{"formula": "CaIrO3", "sg": "Cmcm", "xc": "BEEF-vdW", "elastic modulus C33 [GPa]": 311, "elastic modulus C44 [GPa]": 55.4, "elastic modulus C66 [GPa]": 64.6}
{"formula": "cubic SrF2", "sg": "Fm-3m", "xc": "SCAN", "elastic modulus C33 [GPa]": 136, "elastic modulus C44 [GPa]": 35.7, "elastic modulus C66 [GPa]": 35.7, "experimental value": "C44 31.7 GPa (single crystal)"}
{"formula": "AuIn2", "sg": "Fm-3m", "xc": "PBE0", "elastic modulus C33 [GPa]": 83.4, "elastic modulus C44 [GPa]": 25.0, "elastic modulus C66 [GPa]": 25.0}
{"formula": "cubic BaZrO3", "xc": "B3LYP", "elastic modulus C33 [GPa]": 298, "elastic modulus C44 [GPa]": 91.0, "elastic modulus C66 [GPa]": 91.0}
{"formula": "B1 MgO", "xc": "SCAN", "elastic modulus C33 [GPa]": 327, "elastic modulus C44 [GPa]": 160, "elastic modulus C66 [GPa]": 160, "experimental value": "C44 160 GPa"}
{"formula": "bcc Ta", "xc": "r2SCAN+D3", "elastic modulus C33 [GPa]": 284, "elastic modulus C44 [GPa]": 79.4, "elastic modulus C66 [GPa]": 79.4, "experimental value": "C44 81.82 GPa (single crystal, 300 K)"}
{"formula": "2H-MoSe2", "xc": "r2SCAN+rVV10", "elastic modulus C33 [GPa]": 48.0, "elastic modulus C44 [GPa]": 15.5, "elastic modulus C66 [GPa]": 69.7, "experimental value": "C33 54.9 GPa (femtosecond pump-probe), C44 17.75 GPa (Raman spectroscopy), C66 71 GPa (single crystal, micro-Brillouin light scattering)"}
{"formula": "PbFCl-type BaClF", "xc": "DFT (PBEsol)", "elastic modulus C33 [GPa]": 67.3, "elastic modulus C44 [GPa]": 20.5, "elastic modulus C66 [GPa]": 24.3, "experimental value": "C33 65.6 GPa (sound velocities), C44 20.4 GPa (sound velocities), C66 23.8 GPa (sound velocities)"}
{"formula": "permingeatite (Cu3SbSe4)", "xc": "r2SCAN meta-GGA", "elastic modulus C33 [GPa]": 84.5, "elastic modulus C44 [GPa]": 32.8, "elastic modulus C66 [GPa]": 31.3}
{"formula": "hcp Tm", "sg": "P63/mmc", "xc": "AM05", "elastic modulus C33 [GPa]": 96.3, "elastic modulus C44 [GPa]": 31.5, "elastic modulus C66 [GPa]": 32.2, "experimental value": "C33 81.5 GPa (ultrasonic velocities at room temperature), C44 28.2 GPa (ultrasonic velocities at room temperature)"}
{"formula": "Ti2AlC MAX phase", "sg": "P63/mmc", "xc": "BLYP", "elastic modulus C33 [GPa]": 243, "elastic modulus C44 [GPa]": 94.3, "elastic modulus C66 [GPa]": 109}
{"formula": "α-quartz-type GaAsO4", "sg": "P3121", "xc": "optB88-vdW", "elastic modulus C33 [GPa]": 98.9, "elastic modulus C44 [GPa]": 25.7, "elastic modulus C66 [GPa]": 16.0, "experimental value": "C33 103.5 GPa (single crystal, Brillouin spectroscopy), C44 30.7 GPa (single crystal, Brillouin spectroscopy), C66 19.2 GPa (experiment quoted from Cambon et al.)"}